Calculated properties

r2SCAN predicts that Li₂CdGeS₄ (I-4) has a bulk elastic modulus of 42 GPa. r2SCAN gives TiMnSb (P4/nmm) a bulk elastic modulus of 87 GPa. r2SCAN predicts that K3NaFe2O8 (P-3m1) has a bulk elastic modulus of 35 GPa. r2SCAN gives Y₂CSe (R-3m) a bulk elastic modulus of 103 GPa. r2SCAN gives Ag₄ZrSe₄ (I-42m) a bulk elastic modulus of 44 GPa. r2SCAN predicts that Fe₂Co (I4/mmm) has a bulk elastic modulus of 196 GPa. r2SCAN predicts that ZrSn2O6 (P-31m) has a bulk elastic modulus of 202 GPa. r2SCAN+rVV10 predicts that Rb₂NaAlO₃ (P-1) has a bulk elastic modulus of 47 GPa. r2SCAN predicts that CaY₆S₈ (Fm-3m) has a bulk elastic modulus of 84 GPa. r2SCAN predicts that Mn₅Co (Cmmm) has a bulk elastic modulus of 94 GPa. r2SCAN predicts that Fe₂Co₁₃ (I4/mmm) has a bulk elastic modulus of 206 GPa. r2SCAN+rVV10 predicts that ordered Mg₀.₇₅Zn₀.₂₅S (Pmn2₁) has a bulk elastic modulus of 65 GPa. r2SCAN+rVV10 predicts that Ba₂HOI (P3m1) has a bulk elastic modulus of 36 GPa. r2SCAN predicts that NaTl₂InF₆ (Fm-3m) has a bulk elastic modulus of 49 GPa. r2SCAN gives LiV₂N₃ (Cmcm) a bulk elastic modulus of 118 GPa. r2SCAN+rVV10 predicts that CoC₄H₂O₄·3H₂O (Cc) has a bulk elastic modulus of 27 GPa. r2SCAN+U predicts that MnF₂ (manganese difluoride) (Pbcn) has a bulk elastic modulus of 81 GPa. Experiment gives MnF2 (P42/mnm) a bulk modulus of 88.3 GPa (single crystal, Voigt-Reuss-Hill average of measured single-crystal constants). r2SCAN+rVV10 predicts that Cd₂SiTe₄ (I-42m) has a bulk elastic modulus of 28 GPa. r2SCAN predicts that Mn2Pt5Ga (Pbam) has a bulk elastic modulus of 206 GPa. r2SCAN+D4 gives Si2H2S3 (P-421c) a bulk elastic modulus of 11 GPa. r2SCAN+U gives Mn₅CrO₈ (C2/m) a bulk elastic modulus of 160 GPa. r2SCAN gives DyTi₂Ir₂ (I4/mmm) a bulk elastic modulus of 157 GPa. r2SCAN gives paraelectric hexagonal YMO (P6₃/mmc) a bulk elastic modulus of 174 GPa. r2SCAN+rVV10 predicts that AgMg₂AlSe₄ (I-42m) has a bulk elastic modulus of 55 GPa. r2SCAN+rVV10 predicts that BaInAlTe₄ (I222) has a bulk elastic modulus of 26 GPa. r2SCAN predicts that CaCu₂S₂ (P-3m1) has a bulk elastic modulus of 83 GPa. r2SCAN predicts that KAs (P2₁2₁2₁) has a bulk elastic modulus of 18 GPa. r2SCAN predicts that La₄Zn₂O (I4/mmm) has a bulk elastic modulus of 58 GPa. r2SCAN gives LiAsTeO₆ (R3) a bulk elastic modulus of 151 GPa. r2SCAN gives NaPbF3 (R3c) a bulk elastic modulus of 34 GPa. r2SCAN predicts that FeNi₄Zn₃ (P4/mmm) has a bulk elastic modulus of 165 GPa. r2SCAN gives K₂S₃O₆ (potassium trithionate) (Pnma) a bulk elastic modulus of 19 GPa.